At the PBE level, antiperovskite Fe3GaC (nonmagnetic calculation) (remark: doubtful) shows a DOS within ~0.4 eV of E_F of 1.275 states/eV per atom and a relative energy vs. the run started from ferromagnetic order of 99.48 meV per Fe atom.
According to WC, niobium phosphide in I41md (external pressure of 6 GPa) has a calculated E_gap of 0.00 eV. Measurements on NbP (I41md) at ambient pressure find a band gap of 0 eV (a metal, no gap).
At the GW (G0W0@PBE) level, 3C-silicon carbide in F-43m (+1% (001) biaxial strain, out-of-plane dimension fixed) shows a calculated min. direct gap of 5.565 eV. As measured, unstrained SiC (3C, F-43m) has a smallest direct gap of 6.0 eV (298 K).
According to r2SCAN, cadmium phosphide in P-3m1 has a volume of 21.5 Å³/atom. As measured, Cd3P2 (Pn-3m) has a volume of 22.25 Å³/atom (diffraction).
At the HSE06 level, a sheet of SnPt2TeS2Se3 shows a calculated E_gap of 1.76 eV.
According to PBE+U, LiV3Fe2O8 in R3m has a length of lattice vector a of 6.005 angstrom and a lattice parameter c of 14.77 angstrom.
According to revPBE, Ru2Cu in P4/mmm (remark: doubtful: it includes the strain energy of another functional's geometry) has a formation enthalpy of 1.06 eV atom⁻¹.
At the PBE level, ZrCuInBi in P4/nmm shows a length of lattice vector a of 4.176 angstrom, a lattice parameter c of 9.811 angstrom, a mass density of 9.291 g/cm³, an average nearest-neighbor distance of 2.887 angstrom, a shortest Bi–neighbor distance in the first coordination shell of 2.785 angstrom and a distance from bismuth to the furthest atom in its first coordination sphere of 3.024 angstrom.
At the r2SCAN level, cubic perovskite calcium hafnate shows a volume of 13.5 Å³/atom.
At the PBE level, ScZrVMn in Pmmm (remark: not the ground state) shows a net magnetization of 1.22 μB/atom.
At the MS2 level, WZrS4 in P1 (remark: doubtful: the gap is so narrow that the bands may be crossed or inverted) shows a calculated E_gap of 0.11 eV.
According to PBE, HfZr2TiSi4 in Pm ((001) plane strained biaxially by -1%) (remark: doubtful: the average over energy may be far from the value at the Fermi level itself, and can even change the other way) has a DOS within ~0.4 eV of E_F of 0.342 states/eV per atom.
According to r2SCAN, CaPbZr2O6 in P4/mmm has a calculated E_gap of 3.33 eV.
According to PBE+D3(BJ), WMoS3Se in P3m1 (+1% biaxial strain in the (0001) plane) has a volume of 18.2 Å³/atom.
At the PBE level, AuAlO2 in R3m (external pressure of 4.5 GPa) shows a volume of 11.1 Å³/atom.
According to rev-vdW-DF2, antimony tritelluride in R-3m has a volume of 33.9 Å³/atom. When Sb2Te3 (R-3m) is measured, the volume is 31.24 Å³/atom (diffraction).
According to PBE, magnesium metastannate in Pm-3m has a Hill-averaged Poisson ratio of 0.304, a v_L (polycrystal) of 7.118 km/s, a polycrystalline transverse sound velocity of 3.777 km/s and a Debye temperature Θ_D from the average sound velocity of 533.9 K.
At the LAK level, VSn2NbTe8 in P2/m shows a net magnetization of 0.18 μB/atom.
According to PBE+D3, Mg2PbSbBr3 in P4/mmm has a DOS within ~0.2 eV of E_F of 0.133 states/eV per atom.
At the EAM (force field) level, WMo6 in Fmmm shows a G_VRH of 128.9 GPa, a polycrystalline Young's modulus (Hill) of 333.9 GPa, a Hill-averaged Poisson ratio of 0.295, a v_L (polycrystal) of 6.214 km/s, a polycrystalline transverse sound velocity of 3.350 km/s and a Debye temperature Θ_D from the average sound velocity of 444.8 K.
According to r²SCAN+SOC, tantalum mononitride in P63mc has a DOS within ~0.2 eV of E_F of 0.189 states/eV per atom.
At the B3LYP level, PbZnSSe in R3m shows a calculated min. direct gap of 1.659 eV.
According to PBEsol, tetragonal strontium magnesium tungstate (remark: doubtful) has a directionally averaged hole effective mass (harmonic mean) of 1.908 m_e.
According to LDA, BaAuTeF in P4/nmm has a volume of 22.5 Å³/atom.